Computed values

r2SCAN+D3(BJ) gives AgSeO3 [C2/m, no. 12] a volume of 15.7 Å³ per atom. PET-OMat-S (machine-learned potential) gives monoclinic WV<sub>3</sub>O<sub>8</sub> [P2/m] (remark: doubtful: it relaxed to a cell whose proportions differ from the given one's by over 8%) a volume of 10.9 Å³ per atom. SevenNet-0 (machine-learned potential) gives hexagonal Y<sub>3</sub>IrCuNiAl<sub>3</sub> [P-62c] a shear modulus (Hill average) of 22.19 GPa, a Young's modulus (Hill average) of 61.71 GPa, a highest zone-centre vibration of the computed cell of 295.4 cm⁻¹, an energy relative to the P-6 order of 3.078 meV/atom, a Poisson's ratio (Hill average) of 0.390 and a longitudinal speed of sound in a polycrystal of 4.395 km/s. LDA gives monoclinic MoIrAu [P2<sub>1</sub>/m] (remark: doubtful: it includes the strain energy of another functional's geometry) an energy of formation of 0.01 eV per atom. As measured, Mg2V2O7 (P21/c) has a = 6.599, b = 8.406, c = 9.472 Å (diffraction, on the paper's own axes). As measured, unstrained Mg2V2O7 (triclinic, P-1) has a density of 3.26 g/cm³ (calculated from unit cell, X-ray). HSE06 predicts that alpha-Mg2V2O7 [P21/c] (-2% uniaxial strain along [010]) has a lattice constant a of 6.646 Å, a lattice constant b of 8.223 Å, a lattice constant c of 9.539 Å, a density of 3.406 g/cm³, a mean distance to the nearest neighbour of 1.742 Å and a shortest distance from Mg to its first shell of neighbours of 1.999 Å. DD-r2SCANH predicts that monoclinic RbCN [Cc] (at 0.5 GPa) has a theoretical band gap of 9.86 eV. CHGNet 0.3.0 (machine-learned potential) predicts that Sr2MoO5 [C2] has a shear modulus (Hill average) of 17.33 GPa, a Young's modulus (Hill average) of 46.58 GPa, a Poisson's ratio (Hill average) of 0.344, a longitudinal speed of sound in a polycrystal of 4.239 km/s, a transverse speed of sound in a polycrystal of 2.068 km/s and an elastic Debye temperature of 264.0 K. PBEsol+DMFT predicts that trigonal Co<sub>2</sub>Ga<sub>2</sub>Se<sub>5</sub> [P-3m1] (at the lattice parameters of Mn<sub>2</sub>Ga<sub>2</sub>Se<sub>5</sub>) has a largest lasting moment of a d shell in the paramagnet of 1.088 μB, a largest instantaneous moment of a d shell of 1.663 μB and a mass enhancement of the quasiparticles of 3.757. Experimentally, unstrained C18H14N2S4 (P21/c) has a volume of 11.28 Å³/atom (295 K, diffraction). rVV10 predicts that monoclinic C<sub>18</sub>H<sub>14</sub>N<sub>2</sub>S<sub>4</sub> [P2<sub>1</sub>/c] ((100) plane strained biaxially by -0.5%) has a volume of 10.9 Å³ per atom. BEEF-vdW gives Ba4Pd4Li3CdZn4 [R3m] a volume of 26.2 Å³ per atom. PBEsol gives tetragonal Hf<sub>2</sub>OCl<sub>5</sub> [I4/mmm] ((001) plane strained biaxially by +2%) a volume of 27.8 Å³ per atom. SG4 gives tetragonal Ti<sub>2</sub>Ta<sub>5</sub> [I4/mmm] ((100) plane strained biaxially by -3.6%) a theoretical band gap of 0.00 eV. WC gives tetragonal Mg<sub>2</sub>GeTe<sub>4</sub> [I-42m] a lowest optical phonon at the zone centre (negative if imaginary) of 45.44 cm⁻¹. PBEsol predicts that Mo2N [P-31m] has an elastic constant C33 of 428.8 GPa, an elastic constant C44 of 177.6 GPa, a Poisson's ratio (Hill average) of 0.313, a longitudinal speed of sound in a polycrystal of 7.295 km/s, a transverse speed of sound in a polycrystal of 3.807 km/s and an elastic Debye temperature of 554.3 K. HSEsol predicts that trigonal ordered VMoSe<sub>0.5</sub>Te<sub>3.5</sub> [P3m1] has a net moment of 0.17 μB per atom. HSE06 predicts that tetragonal ZrNbSi<sub>2</sub>Bi<sub>2</sub> [P4mm] (uniaxial [001] strain of -2.4%) (remark: doubtful) has a density of states within about 0.2 eV of the Fermi level of 0.245 states/eV per atom.